Calculated properties

In<sub>2</sub>AlScO<sub>6</sub> (No. 146), +2.4% isotropic strain within the (10-10) plane / r²SCAN / calculated bandgap 3.04 eV
TiSr<sub>2</sub>N<sub>2</sub>Br<sub>2</sub> (No. 139), 15 GPa / HSE / calculated bandgap 1.08 eV
naquite (FeSi), +0.8% isotropic strain within the (001) plane / GW (G0W0@PBEsol) / calculated bandgap 0.22 eV [measured: unstrained FeSi (cubic, P213): band gap 0.06 eV (approximate, below 100 K; gap closes at higher temperature)]
wurtzite AlSb / GW (G0W0@PBE) / calculated bandgap 1.65 eV [measured: AlSb (F-43m): band gap 1.68 eV (27 K)]
CuAl5 (P-3m1), -4.5% uniaxial strain along [0001] / r²SCAN / calculated bandgap 0.00 eV
rock-salt BaS (No. 225), uniaxially strained by +2% along [001] / HSE / calculated bandgap 3.16 eV [measured: unstrained BaS (Fm-3m): band gap 4.0 eV]
AlAs (Pa-3) / PBE0 / calculated bandgap 1.77 eV [measured: AlAs (F-43m): band gap 2.16 eV]
SnSiO4 (Cmmm), +1.6% biaxial strain in the (100) plane / HSE06@PBE / calculated bandgap 3.38 eV
VTaTiSi<sub>6</sub> (No. 3), (100)-plane biaxial strain: +2%, cell clamped out of plane / r²SCAN / calculated bandgap 0.00 eV
HfCr3N4 (Cmmm), on the lattice of HfTi3N4 / GGA-PBE / calculated bandgap 0.00 eV
MgSbF<sub>5</sub> (No. 14), -0.8% isotropic strain within the (010) plane / HSE06@PBE / calculated bandgap 5.49 eV
Nb<sub>4</sub>C<sub>3</sub> (No. 160) / GGA-PBE / calculated bandgap 0.00 eV